Calculated properties

With SOGGA, we obtain for Rb2CaMgAs2 (P-4m2) a Voigt–Reuss–Hill shear modulus of 14.70 GPa, a modulus of elasticity (Hill average) of 36.90 GPa, a c11 of 53.38 GPa, a c12 of 11.35 GPa and a c13 of 15.09 GPa.
Experiment gives PrRuSi (P4/nmm) a volume of 20.15 Å³/atom (diffraction). With PBEsol, we obtain for PrRuSi (P4/nmm, tetragonal) (remark: doubtful: a missing or small moment may come from starting with too little spin, or none) a mean atomic volume of 19 A^3/atom.